Computed values

1. C14N2H6SeS (P1), at 4.5 gigapascals: ωB97X computed band gap 6.47 eV
2. AlNi4Y2Ge3 (P-4m2), +1.5% strain applied along the [100] axis: SevenNet-0 (machine-learned potential) energy relative to the unstrained cell 0.866 meV/atom, uniaxial stress, positive in tension 1.168 GPa
3. C4H12Br6O4Ta2 (P-1): rVV10 computed band gap 2.39 eV
4. Pd3Co4 (I4/mmm): PET-OMat-S (machine-learned potential) bulk modulus 171 GPa
5. VNbS2Se2 (P-3m1): rVV10+SOC net magnetic moment 0.14 μB/atom
6. Y2Sc2O (P4/mmm): LAK (remark: doubtful: it includes the strain energy of another functional's geometry) formation energy -1.21 eV/atom
7. CdS (R3m), at 6 GPa: DFT-HSE06 volume 23.4 Å³/atom; vs experiment: CdS (F-43m) at ambient pressure: volume 24.81 Å³/atom (diffraction)
8. BiCsSe2 (R3m): DFT-r2SCAN formation energy -0.89 eV/atom
9. C5H5BrClN (Pca21): r2SCAN+D3(BJ) computed smallest direct gap 3.153 eV
10. Al7P2BiSb4 (R3m): DFT-PBEsol formation energy -0.14 eV/atom
11. hexagonal tantalum disilicide: MS0 formation energy -0.27 eV/atom; vs experiment: formation enthalpy -28.5 kcal/mol (hexagonal, 298 K)
12. dibismuth tritelluride (P-3m1), -2% equibiaxial strain in (0001): DFT (LDA) hole mass (harmonic mean over directions) 0.446 m_e; vs experiment: unstrained Bi2Te3 (R-3m): hole mass 0.21 m_e (300 K)
13. Ti3TaTl2C2 (P3m1), at 1.5 GPa: DFT-r2SCAN volume 15.2 Å³/atom
14. Nb4Ti (I4/m): DFT (LDA) volume 17.0 Å³/atom
15. HfAg2Rb2Se4 (C222): DFT-HSE06 mean electron effective mass 0.33 m_e
16. La2NTeF (C2/m), on the lattice of La2NSeF: DFT-r2SCAN (remark: doubtful) hole mass (harmonic mean over directions) 0.716 m_e
17. UPSe (P4/nmm), +2.4% strain along the [001] axis, no transverse cell relaxation: DFT-PBEsol density of states within about 0.2 eV of the Fermi level 1.969 states/eV per atom, spin polarisation near the Fermi level 81.86 %, largest spin moment on one atom 1.873 μB, energy relative to the unstrained cell 4.195 meV/atom, uniaxial stress, positive in tension 2.682 GPa; vs experiment: unstrained UPSe (ZrSiS type, P4/nmm): ordered moment 1.4 μB (for U)
18. ReMoSe4, 2D form: WC work function 4.33 eV
19. Al4Au3La2Ge (P-4m2), -3% strain along the [100] axis, no transverse cell relaxation: vdW-DF-cx density of states within about 0.2 eV of the Fermi level 0.375 states/eV per atom
20. lead zinc tungstate (Fm-3m): DFT-HSE06 computed smallest direct gap 3.916 eV
21. AuAgCs2S2 (Ama2): MS1 (remark: doubtful: it includes the strain energy of another functional's geometry) formation energy -0.61 eV/atom
22. Ba2MnS3 (Pnma), on the lattice of Ba2ZnS3: DFT-PBEsol net magnetic moment 0.83 μB/atom
23. La2Te2S (R-3m), +1.5% biaxial strain in the (0001) plane: TASK hole mass (harmonic mean over directions) 1.495 m_e
24. RuTa2Si2 (P4/mbm): DFT-r2SCAN formation energy -0.59 eV/atom